hexagonal cobalt boride (CoB) (space group P6_3/mmc) by r2SCAN meta-GGA => volume 8.0 Å³ per atom; vs expt.: CoB (Pnma): volume 7.86 Å³/atom (diffraction)
trigonal sodium strontium indium fluoride (NaSrInF6) (space group P312) by HSE06 hybrid DFT => formation energy -3.19 eV per atom
Zr3IrCoNiAl3 (space group P-6) by PET-OMat-S (machine-learned potential) => elastic constant C44 95.28 GPa, Poisson's ratio (Hill average) 0.308, longitudinal speed of sound in a polycrystal 5.488 km/s, transverse speed of sound in a polycrystal 2.889 km/s, elastic Debye temperature 378.7 K
orthorhombic MgPb2SSe2 (space group Imm2) by DFT (PBEsol) (remark: doubtful) => mean electronic relative permittivity 13.70, long-wavelength refractive index (mean over directions) 3.701
rhombohedral Al4P2AsSb (space group R3m) by PET-OMAD-S (machine-learned potential) => shear modulus (Hill average) 33.30 GPa, Young's modulus (Hill average) 85.97 GPa, elastic constant C11 114.4 GPa, elastic constant C12 47.90 GPa, elastic constant C13 39.03 GPa, elastic constant C33 135.8 GPa
tetragonal RuAl2 intermetallic (space group I4/mmm) by HSE06 hybrid DFT (remark: doubtful: it includes the strain energy of another functional's geometry) => formation energy -0.89 eV per atom
tetragonal MoRu2Ni intermetallic (space group P4/mmm) by RPA@r²SCAN => formation energy 0.01 eV per atom
orthorhombic lithium bismuth selenide (Li3BiSe4) (space group Cmmm) by DFT-LDA => formation energy -0.75 eV per atom
tetragonal aluminum selenide (Al2Se5) (space group I4/m), (001) plane strained biaxially by +0.5% by PET-MAD-S 1.6 (machine-learned potential) => energy relative to the unstrained cell 0.157 meV/atom, mean in-plane stress, positive in tension 0.196 GPa
hexagonal VAg2 intermetallic (space group P6/mmm) by HSE06 hybrid DFT (remark: not the ground state; doubtful) => density of states within about 0.2 eV of the Fermi level 0.288 states/eV per atom, mean Fermi velocity 4.578 10⁵ m/s
rhombohedral Al2MgGeO6 (space group R3) by r2SCAN meta-GGA => lowest optical phonon at the zone centre (negative if imaginary) 250.2 cm⁻¹, mean electronic relative permittivity 3.260, long-wavelength refractive index (mean over directions) 1.806, birefringence (extraordinary less ordinary index) -0.022
cubic strontium germanide (Sr2Ge) (space group Fm-3m), -1.5% uniaxial deformation along [111] by PBEsol on HSE06 bands with spin–orbit coupling => electron mobility at 300 K (mean over directions) 55.97 cm²/(V s), electron mobility at 300 K (along the stress) 55.82 cm²/(V s), electron mobility at 300 K (across the stress, on average) 56.04 cm²/(V s), hole mobility at 300 K (mean over directions) 15.50 cm²/(V s), hole mobility at 300 K (along the stress) 22.75 cm²/(V s), hole mobility at 300 K (across the stress, on average) 11.87 cm²/(V s)